DFT results

- zirconium beryllium silicide (ZrBeSi) (P6_3/mmc), (10-10) plane strained biaxially by -1.5%: DFT-r2SCAN lowest zone-center optical phonon frequency (negative if imaginary) 186.0 1/cm
- indium aluminum arsenide (InAl3As4) (P2/m), at 5 GPa: rev-vdW-DF2 density of states N(E) averaged over approximately EF ± 0.2 eV 0.283 states/eV per atom
- Zn2CdSeTe2 (Cm): DFT-PBEsol elastic Debye temperature θD 209.9 K
- Hf2S2SeTe (P3m1), (0001) plane strained biaxially by -1.2%: PBE+D3(BJ) average volume per atom 23.4 Å^3/atom
- titanium niobium germanide (TiNbGe2) (Amm2): DFT-PBEsol average volume per atom 16.2 Å^3/atom
- TaWSTe3 (P3m1), at 6 GPa: r2SCAN+rVV10 density of states N(E) averaged over approximately EF ± 0.2 eV 0.826 states/eV per atom
- Pt2SSe3, 2D sheet, constrained to the Ge2SSe3 lattice: DFT-PBEsol average nearest-neighbor distance ⟨dNN⟩ 2.418 Å, distance between the outermost atomic planes 2.831 Å, average distance from the Pt site to its 6 nearest neighbors 2.446 Å
- In4AsN3 (P-43m): MACE-MPA-0 (machine-learned potential) (remark: without LO-TO splitting) highest phonon wavenumber at q = 0 (without LO–TO splitting) 453 1/cm
- SnS2O6 (Pa-3), constrained to the SnSe2O6 lattice: HSE06@PBE calculated minimum vertical band gap 3.240 eV
- In6PNAs4 (Pmm2): DFT-PBEsol average volume per atom 25.2 Å^3/atom
- Ga6N5P (Cm), (001) plane strained biaxially by +4.5%: MACE-MPA-0 (machine-learned potential) average volume per atom 13.8 Å^3/atom
- zinc copper tin oxide (ZnCuSn2O6) (Cm): MACE-MPA-0+D3(BJ) (machine-learned potential) (remark: doubtful: it relaxed to a cell whose proportions differ from the given one's by over 8%) average volume per atom 12.3 Å^3/atom
- potassium scandium oxide (KScO2) (R-3m): DFT (LDA) calculated bandgap 3.53 eV
- magnesium zinc oxide (MgZn2O3) (Imm2): HSE06@PBE calculated minimum vertical band gap 3.272 eV; vs experiment: MgZn2O3 (alloy, P63mc): band gap 3.99 eV (film, optical transmission)
- Mn2Co4InAl intermetallic (R-3m): WC density of states N(E) averaged over approximately EF ± 0.2 eV 0.705 states/eV per atom, degree of spin polarisation around EF 50.32 %, highest spin magnetic moment among all atomic sites 2.756 μ_B
- TiSiO4 (Cmmm): DFT-PBEsol cell length a 6.225 Å, lattice constant b 6.283 Å, c-axis lattice parameter 2.780 Å, density ρ 4.274 g cm⁻³, average nearest-neighbor distance ⟨dNN⟩ 1.822 Å
- Fe2NF (R-3m): MACE-MPA-0 (machine-learned potential) elastic stiffness constant C44 12.53 GPa, Poisson's ratio (Voigt–Reuss–Hill average) 0.381
- lithium yttrium vanadium oxide (Li4YVO6) (C2): DFT-PBE calculated minimum vertical band gap 1.819 eV
- ZrSSe, sheet, +3% biaxial strain in its plane: DFT-PBEsol electron effective mass m* 0.51 m0
- scandium yttrium aluminum nitride (Sc3Y2Al3N8) (Cm): DFT-r2SCAN average distance from the Y site to its 6 nearest neighbors 2.347 Å
- W2CSi (R-3m): DFT-PBE average volume per atom 12.9 Å^3/atom
- Ga3PAsSb (Cm): PET-OMat-S (machine-learned potential) bulk elastic modulus 56 GPa
- magnesium cobalt tin sulfide (MgCo2Sn2S2) (C2/m): PET-OMat-S (machine-learned potential) bulk elastic modulus 62 GPa
- lanthanum yttrium aluminum oxide (La2YAlO6) (P4/mmm): DFT-r2SCAN calculated bandgap 2.28 eV